Computed values

silicon dioxide (SiO2) (P2_12_12_1)
functional: MACE-MPA-0 (machine-learned potential)
volume: 16 Å³ per atom
observed: volume 15.57 Å³/atom (diffraction)

mitrofanovite Pt3Te4, at 1 GPa
functional: DFT (r2SCAN)
volume: 24 Å³ per atom
observed: Pt3Te4 (R-3m) at ambient pressure: volume 23.21 Å³/atom (diffraction)

Pb2CoTeO6 (R-3), +3.6% uniaxial strain along [0001]
functional: PET-OMat-S (machine-learned potential)
volume: 14 Å³ per atom
observed: unstrained Pb2CoTeO6 (Fm-3m): volume 12.82 Å³/atom (diffraction)

Rb4K8SbAsBi2 (Imm2), at 1 GPa
functional: MACE-MPA-0 (machine-learned potential)
volume: 42 Å³ per atom

Ag3AuHg2O8 (P-1), -1% uniaxial strain along [100]
functional: DFT (r2SCAN)
volume: 13 Å³ per atom

LuFeGe2 (Cmcm)
functional: hybrid DFT (HSE06)
volume: 17 Å³ per atom

Ca2ScBiO6 (R-3)
functional: DFT-PBEsol
volume: 13 Å³ per atom

Fe6ZnSi (P-6m2)
functional: PET-OMat-S (machine-learned potential)
volume: 12 Å³ per atom

Pb5SnS6 (P2/m), at 1.5 GPa
functional: DFT (r2SCAN)
volume: 26 Å³ per atom

Cu2HgZrS2Te2 (C2)
functional: hybrid DFT (HSE06)
volume: 26 Å³ per atom

Fe2Ni9Ge (P4/mmm)
functional: hybrid DFT (HSE06)
volume: 11 Å³ per atom

ordered In0.75Ga0.25Se (P3m1)
functional: r2SCAN+D4
volume: 28 Å³ per atom